[SevenNet-l3i5 (machine-learned potential)] Hf2SnSiO8 (Imm2): transverse elastic wave velocity in the polycrystal = 3.497 km s⁻¹, Debye temperature from elastic wave velocities = 515.5 K
[DFT (r2SCAN)] orthorhombic PtSiY (Pnma): DOS near E_F (about ±0.4 eV) = 0.370 states/eV per atom
[TASK] orthorhombic Cs2GaLi3O4 (Ibam): computed maximum bandgap in the neighbourhood of the Fermi energy = 5.992 eV, computed occupied-unoccupied gap = 5.992 eV
[LAK] ScTi2Al4 (I4/mmm), neutral H interstitial, 28-atom cell: DOS near E_F (about ±0.4 eV) = 0.716 states/eV per atom
[DFT (r2SCAN)] Ba2Ga7Sn (P-4m2), neutral Ga vacancy (site 3 of 5), 30-atom cell, from the pure elements: formation enthalpy = 0.5 eV
[DFT (r2SCAN)] tetragonal AgAlGa2La (I-4m2), (100) face, film thickness 4.3 Å: DOS near E_F (about ±0.2 eV) = 0.492 states/eV per atom
[DFT (r2SCAN)] orthorhombic RhTa (Pmma), W_Ta (site 1 of 2), 1/12 substitution: DOS near E_F (about ±0.4 eV) = 0.745 states/eV per atom
[hybrid DFT (HSE06)] triclinic HgSSe3Zn3 (P1), neutral Hg_Zn (next to 2 S and 2 Se), periodic cell with 32 atoms: computed maximum bandgap in the neighbourhood of the Fermi energy = 1.437 eV, computed occupied-unoccupied gap = 1.437 eV
[DFT-PBEsol] monoclinic Al3InMg2O8 (C2/m), neutral V_Al (4-fold site), periodic cell with 28 atoms: total spin magnetic moment of the cell = 3.001 μ_B, largest atomic spin magnetic moment = 0.715 μ_B
[DFT (r2SCAN)] monoclinic Pb2SSe (Pm), neutral Se_S (site 1 of 3), periodic cell with 24 atoms: computed maximum bandgap in the neighbourhood of the Fermi energy = 0.626 eV, computed occupied-unoccupied gap = 0.626 eV; vs lab value: undoped PbS0.5Se0.5 (alloy, Fm-3m): band gap = 0.33 eV (300 K)
[DFT (r2SCAN)] AgBO2 (C2/m), neutral O vacancy (site 1 of 2), 32-atom cell, from the pure elements: formation enthalpy = 5.0 eV
[DFT (r2SCAN)] stannite-type copper zinc tin selenide, vanadium dopant on a Cu site, 1/8 substitution (remark: doubtful: the moment doesn't fit the electron count, so bands are partly filled on this k-mesh): computed occupied-unoccupied gap = 0.000 eV
[DFT-PBEsol] tetragonal GaRu2Sc3 (P4/mmm), (110) face, film thickness 9.1 Å: surface energy γ = 1.9 J m⁻²
[r2SCAN+SOC] Au5Ag2In6Sb2 (P1), Sn substituting for In (site 4 of 6), 1 in 12: DOS near E_F (about ±0.4 eV) = 0.311 states/eV per atom
[r2SCAN+D4+SOC] rhombohedral B7N5P2 (R3m), Te_P (site 1 of 2), 25% Te doping: DOS near E_F (about ±0.4 eV) = 0.074 states/eV per atom
[TM] orthorhombic Al4Ga2La (Cmmm), (100) face, film thickness 8.5 Å (remark: doubtful: it includes the strain energy of another functional's geometry): surface energy γ = 1.1 J m⁻²
[DFT (LDA)] SnWMoS6, neutral S vacancy (next to 1 Sn and 2 W) in a sheet, 27-atom cell: valence band maximum below the vacuum level = 5.6 eV
[hybrid DFT (HSE06)] tetragonal CHf2N4Ti3 (I4mm), O_N (site 2 of 4), 1/20 substitution (remark: doubtful: it includes the strain energy of another functional's geometry): ΔE_sub = -1.3 eV
[mBJ] rock-salt zinc(II) oxide, vanadium dopant on a Zn site, 6.25% V doping: total spin magnetic moment of the cell = 3 μ_B, largest atomic spin magnetic moment = 2.699 μ_B
[r2SCAN+D3(BJ)] Li2Ta3N5 (C2/m), (100) surface, 9.7 Å film: DOS near E_F (about ±0.2 eV) = 0.145 states/eV per atom
[DFT-PBEsol] tetragonal AlMgNY2 (P4/mmm), C_N, 1/8 substitution: ΔE_sub = 2.8 eV
[HISS] cubic FeMgPtRh (F-43m), (110) face, film thickness 8.6 Å (remark: doubtful: the cells may be in different spin or electronic states, so their differences needn't come from the stated change): vacuum work function = 4.1 eV
[r2SCAN+rVV10] triclinic GeKTe3 (P-1), (001) face, film thickness 6.5 Å: surface energy γ = 0.3 J m⁻²
[MACE-MPA-0 (machine-learned potential)] Pd3Cu5 (Cmmm), neutral Pd vacancy (next to 10 Cu and 2 Pd), 32-atom cell, Cu-rich: formation enthalpy = 1.2 eV